Calculated properties

Calculations on fluorite calcium difluoride with DFT-HSE06 yield a calculated VBM–CBM gap of 9.35 eV. In the lab, it shows a band gap of 12.0 eV.
With evGW0, we obtain for calcium tantalum oxynitride (CaTaO2N) (space group Pmc21) (at the r2SCAN geometry) a calculated VBM–CBM gap of 3.06 eV. As measured, CaTaO2N (alloy, Pnma) has a band gap of 2.6 eV.